Calculated properties

When 2H-AlCuO2 [P63/mmc] (at 3 GPa) is calculated with rigid-ion Morse (force field), the volume per atom is 10 Å3/atom. Measurements on AlCuO2 (P63/mmc) at ambient pressure find a volume of 9.99 Å³/atom (diffraction).

We ran r2SCAN on monoclinic TiWO₅ [Pm, monoclinic] (-1% biaxial strain in the (001) plane) and found that its volume per atom is 12 Å3/atom.

When cubic perovskite lead metastannate [Pm-3m, cubic] is calculated with WC, the volume per atom is 14 Å3/atom. In the lab, PbSnO3 (Fd-3m) shows a volume of 15.39 Å³/atom (diffraction).

When CO2 [P3221] (at 2.5 GPa) is calculated with PBE, the volume per atom is 7 Å3/atom. When CO2 (Pa-3) at ambient pressure is measured, the volume is 14.82 Å³/atom (150 K, diffraction).

We ran r2SCAN+rVV10 on tetragonal ThRh₂Si₂ [I4/mmm, tetragonal] and found that its volume per atom is 17 Å3/atom.

When 8H-zinc sulphide (+2% biaxial strain in the (0001) plane) is calculated with Stillinger-Weber (force field), the volume per atom is 20 Å3/atom. Experiment gives unstrained ZnS (8-layer polytype, P63mc) a volume of 19.71 Å³/atom (diffraction).

We ran PBE+D3(BJ) on trigonal ordered Ga₀.₅Al₀.₅Se₀.₅S₀.₅ [P3m1, trigonal] (+2.4% biaxial strain in the (0001) plane) and found that its volume per atom is 24 Å3/atom.

When trigonal AuCuSn₂ [P-3m1, trigonal] (-2.4% biaxial strain in the (10-10) plane) is calculated with PET-MAD-S 1.6 (machine-learned potential), the volume per atom is 20 Å3/atom.

We ran r2SCAN on trigonal SrMg₂Bi₂ [P-3m1, trigonal] and found that its volume per atom is 32 Å3/atom.

We ran PET-MAD-S 1.6 (machine-learned potential) on rhombohedral Mg₂AsI [R3m, rhombohedral] and found that its volume per atom is 32 Å3/atom.

When monoclinic HfPtS₄ [P2/m, monoclinic] is calculated with PET-MAD-S 1.6+D3(BJ) (machine-learned potential), the volume per atom is 21 Å3/atom.

We ran PET-OMat-S (machine-learned potential) on monoclinic Au₂CuSn₃ [Cm, monoclinic] and found that its volume per atom is 22 Å3/atom.

When hexagonal TiGe [P6₃/mmc, hexagonal] is calculated with PET-MAD-S 1.6 (machine-learned potential), the volume per atom is 22 Å3/atom.

When tetragonal Mn₂FeCo [P4/mmm, tetragonal] (-1% uniaxial strain along [001]) is calculated with revPBE, the volume per atom is 12 Å3/atom.

When rock-salt hafnium monoboride [Fm-3m, cubic] is calculated with PBEsol, the volume per atom is 14 Å3/atom.

When monoclinic PdNi₇Ge₇Si [Pm, monoclinic] is calculated with SevenNet-l3i5 (machine-learned potential), the volume per atom is 14 Å3/atom.